Al8P5Sb3 (Pm, monoclinic), on the lattice of Ga8P5Sb3 by PBEsol (remark: without LO-TO splitting) → top optical phonon 447 cm-1
SnGe2Si5 (Pmm2, orthorhombic) by r²SCAN (remark: without LO-TO splitting) → top optical phonon 469 cm-1
Ga2AlP2As (Cm) by PBEsol (remark: without LO-TO splitting) → top optical phonon 429 cm-1
Cd2Ge2P3Sb (C2, monoclinic) by r²SCAN (remark: without LO-TO splitting) → top optical phonon 364 cm-1
Hg4ZnS2Se3 (Imm2) by r²SCAN (remark: without LO-TO splitting) → top optical phonon 295 cm-1
TiTaNb2 (Fm-3m, cubic) by PET-OMAD-S (machine-learned potential) (remark: without LO-TO splitting) → top optical phonon 213 cm-1
Ti2Cr (Cmcm, orthorhombic), -1.5% biaxial strain in the (001) plane, other dimensions held by r²SCAN (remark: without LO-TO splitting) → top optical phonon 289 cm-1
alpha-quartz SiO2 (P3221, trigonal), +2.25% shear strain between [1-100] and [0001] by r²SCAN (remark: without LO-TO splitting) → top optical phonon 1169 cm-1; vs lab value: unstrained SiO2 (P3221): highest zone-centre phonon = 1157 cm⁻¹ (1.5 K, infrared reflectivity fit)
BeZn3S2Se2 (Cmm2, orthorhombic), +0.5% biaxial strain in the (001) plane by PBEsol (remark: without LO-TO splitting) → top optical phonon 481 cm-1
Sc2ZnGeN4 (I-4, tetragonal), +2.4% biaxial strain in the (110) plane by PBEsol (remark: without LO-TO splitting) → top optical phonon 664 cm-1
Cs3Na3P2 (R-3m, rhombohedral) by PET-OMat-S (machine-learned potential) (remark: without LO-TO splitting) → top optical phonon 280 cm-1
MgAgZn2 (P4/mmm) by SevenNet-0 (machine-learned potential) (remark: without LO-TO splitting) → top optical phonon 225 cm-1